| formula | space group | system | expt. | method | remark | result |
|---|---|---|---|---|---|---|
| Au5CuSn6 | P-3m1 | neutral Au vacancy (site 2 of 3), 36-atom cell | - | DFT (PBE) | - | density of electronic states g(E) within roughly 0.4 eV on either side of the Fermi level 0.344 states/eV per atom |
| Ga2AsBi | R3m | (11-20) surface, 10.5 Å film | - | revPBE | doubtful: it includes the strain energy of another functional's geometry | surface energy per unit area 0.2 J/m2 |
| CdZn3Se2Te2 | Cmm2 | - | - | Stillinger-Weber (force field) | - | compression modulus 64 GPa |
| OsSbSe | P21/c | (010) surface, 12.6 Å film | - | PBE0@PBE | - | calculated minimum direct energy gap 1.434 eV |
| CoV2O6 | C2/m | neutral Co-on-V antisite, 27-atom cell | - | LDA+U | - | net magnetic moment of the simulation cell (spin only) 13 μB; highest spin moment of any atom 2.812 μB |
| Al2SeS | Pmn21 | (100) surface, 11.2 Å film | - | r2SCAN meta-GGA | doubtful: it includes the strain energy of another functional's geometry | surface energy per unit area 0.7 J/m2 |
| ordered Hf0.4Zr0.6N | C2/m | neutral hafnium-site vacancy, 30-atom supercell, referenced to the pure elements | - | DFT (PBEsol) | - | E_f 2.9 eV |
| Li2CSe3 | P63/mcm | boron at the carbon position, 25% B doping | - | WC | doubtful | density of electronic states g(E) within roughly 0.4 eV on either side of the Fermi level 0.234 states/eV per atom |
| VTiCN | R3m | hafnium at the titanium position, on 1 of 7 sublattice sites | - | DFT (PBEsol) | - | substitution energy 0.4 eV |
| ZrTaC2 | P4/mmm | - | - | PET-MAD-S 1.6 (machine-learned potential) | - | atomic volume 12 A^3/atom |
| Y3ScB8 | P6/mmm | - | - | DFT (PBEsol) | - | density of electronic states g(E) within roughly 0.4 eV on either side of the Fermi level 0.337 states/eV per atom; formation energy referenced to the P6/mmm phases of YB2 and ScB2 20.52 meV atom⁻¹ |
| SbNi2AlO6 | R3 | neutral aluminum-site vacancy, periodic cell with 40 atoms | - | DFT (PBE) | - | net magnetic moment of the simulation cell (spin only) 1 μB; highest spin moment of any atom 1.487 μB |
| corundum-type In2O3 | R-3c | - | - | DFT (PBEsol) | - | Γ-point frequency of the computational cell's topmost phonon branch 588.8 cm-1 |
| SrPbMgMoO6 | I-4 | - | - | DFT (PBE) | - | calculated bandgap energy 2.1 eV |
| AlGa5PAs2Sb3 | Pm | - | - | DFT (PBE) | - | formation energy referenced to the Pm phases of Ga6PAs2Sb3 and Al6PAs2Sb3 9.048 meV atom⁻¹ |
| ordered MgGe0.5Sn0.25Si0.25N2 | P1 | - | - | DFT (PBE) | - | atomic volume 12 A^3/atom |
| MoSeTe | P-6m2 | nitrogen at the selenium position, on 1 of 8 sublattice sites | - | rVV10 | doubtful: the moment doesn't fit the electron count, so bands are partly filled on this k-mesh | net magnetic moment of the simulation cell (spin only) 0.713 μB; highest spin moment of any atom 0.089 μB |
| 3R-MoS2 | - | two-dimensional crystal, 3L | MoS2 (2H monolayer, P63/mmc): ionisation energy 6.02 eV (monolayer, UPS) | HSE06@PBE | doubtful | valence band maximum below the vacuum level 5.3 eV |
| C | Fmmm | two-dimensional crystal, 3L | - | rVV10 | doubtful | cleavage energy E_cl 0.5 J/m2 |
| Ga6As5Sb | P1 | - | - | DFT (PBEsol) | - | cell length a 4.050 Å; lattice constant b 6.666 Å; unit cell dimension c 10.70 Å |
| FeCl2 | R-3m | two-dimensional crystal, 2L | - | DFT-LDA | - | work function Φ 5.3 eV |
| In2Ga3AlN6 | P3m1 | neutral gallium-site vacancy (site 1 of 3), periodic cell with 36 atoms | - | r2SCAN meta-GGA | doubtful: the moment doesn't fit the electron count, so bands are partly filled on this k-mesh | net magnetic moment of the simulation cell (spin only) 2.75 μB; highest spin moment of any atom 0.601 μB |
| Ga2AlAs3 | P3m1 | (11-20) surface plane, 8.1 Å thick film | - | DFT (PBEsol) | - | valence band maximum below the vacuum level 5.1 eV |
| CoFe | - | slab model of the (110) surface, ~8 Å thick, outermost Fe replaced by Pt | - | DFT (PBE) | - | ⟨d_NN⟩ 2.446 Å; height difference Δz between the highest and lowest atoms 6.210 Å; shortest interatomic distance between a substituted site and the remainder of the film 2.465 Å |